Computed values

r2SCAN+rVV10 shifted to the HSE06 gap gives β-GeS2 a refractive index in the long-wavelength limit of 2.23, an electronic dielectric constant of 4.97, an index of refraction n for 589 nm light of 2.33, a long-wavelength birefringence of 0.106, a birefringence at 589 nm of 0.129 and an Abbe number Vd of 18. In the lab, GeS2 (amorphous) shows a refractive index of 2.1635 (at 532 nm).

r2SCAN+rVV10 gives YCl3 in C2/m, #12 an out-of-plane hole effective mass (⊥ ab) of 0.94 m0, a hole effective mass along the a axis of 4.6 m0 and a hole effective mass along the b axis of 5.6 m0.

HSE06 gives RbCO2F in P2_1/m, #11 a computed bandgap energy of 7.00 eV.

r2SCAN gives Rh2ZrMg3 in Amm2, #38 a ⟨ε2^inter⟩ (800–2500 nm) of 44.

r2SCAN+rVV10 predicts that NiSnSe4 in C2/m has a real part of the relative permittivity at 633 nm of -2.2 and an ε″(633 nm) of 17.

r2SCAN predicts that Ca10V3O24P3F2 in P-6, #174 has a n(V 3d) per atom summed over filled states of 3.0, a barycentre of the filled part of the V 3d band referenced to the valence band edge Ev of -2.99 eV, a n(P 3p) per atom summed over filled states of 1.0, a barycentre of the filled part of the P 3p band referenced to the valence band edge Ev of -4.53 eV, a n(O 2p) per atom summed over filled states of 5.1 and a barycentre of the filled part of the O 2p band referenced to the valence band edge Ev of -1.99 eV.

r2SCAN predicts that Pb2GeF8 in C2/m, #12 (remark: elastically unstable) has a C46 of 6.0 GPa.

r2SCAN predicts that Ba2Zn2B6O13 in P-1 has a conduction-band effective mass of 0.61 m0.

r2SCAN shifted to the HSE06 gap gives norsethite BaMgC2O6 in R-3c, #167 a refractive index at 589 nm (E ⊥ c) of 1.71 and a refractive index at 589 nm for light polarized along c of 1.54. Experimentally, BaMgC2O6 (R-3c) has a refractive index of 1.694 (at 589 nm, in the basal plane, 298 K, immersion) and a refractive index of 1.519 (at 589 nm, along c, 298 K, immersion).

r2SCAN predicts that PbCeN in P4/nmm has a volume per atom of 22.6 Å³ per atom.

r2SCAN gives LaMgIn2 in Cmcm a n(La 5d) per atom summed over filled states of 2.3, an occupied La 5d band center relative to the Fermi level of -1.77 eV, a n(La 4f) per atom summed over filled states of 0.1, an occupied La 4f band center relative to the Fermi level of -1.22 eV, a n(In 5s) per atom summed over filled states of 1.2 and an occupied In 5s band center relative to the Fermi level of -5.65 eV.

r2SCAN predicts that InTiZr2O in P4/mmm, #123 has a net magnetization of 0.21 μB/atom.